TPSS gives orthorhombic Ta₃N₅ ((001) in-plane biaxial strain of -3.6%) a hole mass (harmonic mean over directions) of 0.512 m_e.
GGA-PBE predicts that In2Ga3AlN6 (space group P3m1) (-0.8% biaxial strain in the (11-20) plane) has a hole mass (harmonic mean over directions) of 0.423 m_e, an energy relative to the unstrained cell of 1.594 meV/atom and a mean in-plane stress, positive in tension of -2.483 GPa.
GGA-PBEsol gives ScBaO₂I (space group Cmcm, #63) a hole mass (harmonic mean over directions) of 0.691 m_e.
GGA-PBE gives defect chalcopyrite Ga₂CdS₄ (remark: doubtful) a hole mass (harmonic mean over directions) of 0.520 m_e. Experimentally, it has a hole mass of 0.59 m_e (single crystal, 10 K, analysis of measured exciton spectra).
DFT-LDA gives 2H-CuYO₂ (at 12 GPa) (remark: doubtful) a hole mass (harmonic mean over directions) of 1.613 m_e.
TPSS predicts that NaAs (space group P2₁2₁2₁, #19) has a hole mass (harmonic mean over directions) of 0.631 m_e.
GGA-PBE gives Ge₂CO₆ (space group C222, #21) (remark: doubtful) a hole mass (harmonic mean over directions) of 3.404 m_e.
GGA-PBE gives a sheet of BiSBr a hole mass (harmonic mean over directions) of 0.861 m_e.
GGA-PBE gives Cd2ZnSeTe2 (space group Imm2) (+2.25% shear strain between [010] and [001]) a hole mass (harmonic mean over directions) of 0.145 m_e, an energy relative to the unstrained cell of 0.931 meV/atom and a shear stress of 0.397 GPa.
GGA-PBE gives HfGeO₄ (space group Cmmm, #65) a hole mass (harmonic mean over directions) of 1.668 m_e.
revPBE gives AlInO₃ (space group R3c, #161) a hole mass (harmonic mean over directions) of 2.684 m_e.
TASK gives zinc blende GaAs (under biaxial strain of +2% in the (110) plane, other dimensions fixed) a hole mass (harmonic mean over directions) of 0.137 m_e. As measured, unstrained GaAs (F-43m) has a hole mass of 0.5 m_e (averaged).
GGA-PBEsol gives NbTaLi₂O₆ (space group R3, #146) (+1.2% uniaxial strain parallel to [0001]) a hole mass (harmonic mean over directions) of 1.943 m_e, an energy relative to the unstrained cell of 0.880 meV/atom and a uniaxial stress, positive in tension of 2.538 GPa.
PBE+D3 gives Zn₄HgSe₄Te (space group Imm2, #44) ((001) in-plane biaxial strain of +2.4%) a hole mass (harmonic mean over directions) of 0.122 m_e.
r²SCAN gives MoLiCsS₄ (space group F-43m, #216) a hole mass (harmonic mean over directions) of 1.250 m_e.
TPSS predicts that brownmillerite In₂Sr₂O₅ (+0.8% uniaxial strain parallel to [100]) (remark: doubtful) has a hole mass (harmonic mean over directions) of 0.738 m_e.